DFT-PBEsol run on trigonal W-Mo compound WMo2 [P-3m1] finished: density of electronic states g(E) within roughly 0.2 eV on either side of the Fermi level = 0.554 states/eV per atom, average band velocity magnitude at EF = 7.622 10⁵ m/s, free-carrier plasma energy averaged over all directions = 8.163 eV, bare in-plane plasma frequency ωp,ab = 8.082 eV, ωp ∥ c = 8.322 eV, bulk resistivity × MFP, directional mean = 6.764 10⁻¹⁶ Ω m²
DFT (r2SCAN) run on B2 ScCu finished: volume per atom = 16.9 Å^3/atom; vs expt.: volume = 17.26 Å³/atom (diffraction)
DFT (LDA) run on Li2O [Fm-3m], at 5 GPa finished: electron effective mass m* = 0.50 mₑ
DFT (LDA) run on fluorite-type SrCl2 [Fm-3m] finished: lowest ω_opt(Γ) (< 0 if imaginary) = 160.5 cm-1
PET-OMat-S (machine-learned potential) run on tetragonal Sc2InN3 (scandium indium nitride) [I4/mmm], +1.5% biaxial strain in the (001) plane finished: Tr(κL)/3 at 300 K = 10.94 W/m·K, 300 K lattice thermal conductivity (LTC) transverse to the c axis = 11.81 W/m·K, isotopically pure lattice thermal conductivity κ_pure at 300 K, averaged over x, y and z = 10.95 W/m·K
AM05 run on beta1-Cu3Al [Fm-3m], +2.4% biaxial strain in the (001) plane finished: volume per atom = 12.1 Å^3/atom
DFT-PBEsol run on trigonal TaNb2C3 (tantalum niobium carbide) [P-3m1] (remark: without LO-TO splitting) finished: highest phonon wavenumber at q = 0 (without LO–TO splitting) = 663 cm-1
PET-OMat-S (machine-learned potential) run on orthorhombic NbC (niobium(IV) carbide) [Cmcm] finished: volume per atom = 12.5 Å^3/atom; vs expt.: NbC (Fm-3m): volume = 11.16 Å³/atom (diffraction)
DFT-PBEsol run on B2NP [I-42d] finished: lowest ω_opt(Γ) (< 0 if imaginary) = 391.4 cm-1, mean electronic dielectric constant ε∞ = 7.864, directionally averaged long-wavelength refractive index = 2.804, double refraction (ne − no) = -0.007
DFT-PBEsol run on NaCl-type caesium hydride (remark: without LO-TO splitting) finished: highest phonon wavenumber at q = 0 (without LO–TO splitting) = 402 cm-1
SevenNet-l3i5 (machine-learned potential) run on tetragonal TaGe3 (tantalum germanide) [I4/mmm] finished: heat of formation = 0.16 eV per atom
DFT-PBE run on cubic Mo (molybdenum) [Im-3m] finished: density of electronic states g(E) within roughly 0.2 eV on either side of the Fermi level = 0.632 states/eV per atom, average band velocity magnitude at EF = 7.748 10⁵ m/s, free-carrier plasma energy averaged over all directions = 8.548 eV, bulk resistivity × MFP, directional mean = 6.070 10⁻¹⁶ Ω m²; vs expt.: plasma energy = 7.46 eV (by Drude fit to optical constants); Mo (Im-3m): product of resistivity and mean free path = 6.2 10⁻¹⁶ Ω m² (film, 295 K, by Fuchs' model, Fuchs-Sondheimer fit of resistivity against thickness)
DFT-PBEsol run on half-Heusler TiNiGe finished: total (electronic + ionic) dielectric constant = 27.8
DFT-PBEsol run on cubic Hf-Ir compound HfIr3 [Pm-3m], +2.4% biaxial strain in the (001) plane (remark: without LO-TO splitting) finished: highest phonon wavenumber at q = 0 (without LO–TO splitting) = 171 cm-1
GFN1-xTB (tight binding) run on rock-salt TiN [Fm-3m], +0.8% uniaxial strain along [111] finished: elastic strain energy = 0.591 meV atom⁻¹, σ (uniaxial, tension positive) = 2.149 GPa
DFT (r2SCAN) run on trigonal SrZn2Sb2 (strontium zinc antimonide) [P-3m1], +4.5% biaxial strain in the (0001) plane, other dimensions held finished: elastic strain energy = 36.82 meV atom⁻¹, mean biaxial stress (tension positive) = 4.311 GPa
PET-OMAD-S (machine-learned potential) run on tetragonal BaIr2P2 (barium iridium phosphide) [I4/mmm] finished: Hill shear modulus = 55.77 GPa, E_VRH = 140.6 GPa, C11 = 217.1 GPa, C12 = 92.76 GPa, C13 = 53.96 GPa, C33 = 110.6 GPa
DFT-PBE run on Li [Im-3m], at 0.5 GPa finished: density of electronic states g(E) within roughly 0.2 eV on either side of the Fermi level = 0.475 states/eV per atom, average band velocity magnitude at EF = 8.371 10⁵ m/s, free-carrier plasma energy averaged over all directions = 6.795 eV, bulk resistivity × MFP, directional mean = 9.223 10⁻¹⁶ Ω m²; vs expt.: Li (Im-3m) at ambient pressure: plasma energy = 6.4 eV (by fitting optical data)
WC run on zinc-blende Si0.5Ge0.5, -1.5% biaxial strain in the (001) plane, other dimensions held finished: directionally averaged hole effective mass (harmonic mean) = 0.155 mₑ
DFT (LDA) run on cubic Sc-Ni-Bi compound ScNiBi [F-43m], on the lattice of YNiBi finished: maximum spin magnetic moment on a single atom = 0.000 μ_B
MACE-MPA-0 (machine-learned potential) run on tetragonal Ru-Ag compound Ru3Ag [P4/mmm] finished: lowest ω_opt(Γ) (< 0 if imaginary) = 86.90 cm-1
DFT (r2SCAN) run on L12 NbIr3 (remark: doubtful: it includes the strain energy of another functional's geometry) finished: heat of formation = -0.67 eV per atom
DFT-PBEsol run on L10 PtZn finished: elastic Debye temperature θD = 304.2 K
PET-OMAD-S (machine-learned potential) run on rock-salt ZrC [Fm-3m], at 4 GPa finished: bulk modulus = 229 GPa; vs expt.: ZrC (rock salt, Fm-3m) at ambient pressure: bulk modulus = 223 GPa (single crystal, from measured single-crystal elastic constants)
PBE+D3 run on K2HgO2 [I4/mmm] finished: theoretical band gap = 2.21 eV
DFT-PBEsol run on tetragonal BAlP2 [P-4m2] finished: electron effective mass m* = 0.44 mₑ
PBE0@PBE run on PbFCl-type CaFCl finished: theoretical band gap = 8.13 eV
DFT-PBEsol run on trigonal ordered Sc0.5Al0.5N [P3m1] finished: bulk modulus = 162 GPa
DFT-PBEsol run on B2 IrAl, at 2.5 GPa finished: lattice constant a = 2.981 Å, D_calc = 13.74 g/cm³, mean distance to the closest neighbouring atom = 2.581 Å, shortest Ir–neighbor distance in the first coordination shell = 2.581 Å, distance from Ir to its farthest first-shell neighbor = 2.581 Å, (V − V0)/V0 = -0.975 %; vs expt.: IrAl (Pm-3m) at ambient pressure: a = 2.983 Å (powder); IrAl (Pm-3m) at ambient pressure: density = 13.709 g/cm³ (X-ray)
DFT-PBEsol run on cubic VWSi (vanadium tungsten silicide) [F-43m] finished: heat of formation = 0.57 eV per atom
DFT-PBE run on fluorite-type lanthanum dihydride finished: volume per atom = 15.1 Å^3/atom; vs expt.: volume = 15.00 Å³/atom (diffraction)
DFT-PBEsol run on orthorhombic Hf-Nb-Al compound HfNbAl6 [Cmmm] finished: volume per atom = 16.3 Å^3/atom